First-principles data

formula; space group; system; expt.; theory; remark; top zone-centre optical mode [cm-1]
Ga₂Hg₂Y; I4/mmm; -; -; PET-OMat-S (machine-learned potential); without LO-TO splitting; 158
Cl (elemental chlorine); Cmce; at 3 gigapascals; Cl (Cmce) at ambient pressure: highest zone-centre phonon 539 cm⁻¹ (Raman spectroscopy); rev-vdW-DF2; without LO-TO splitting; 444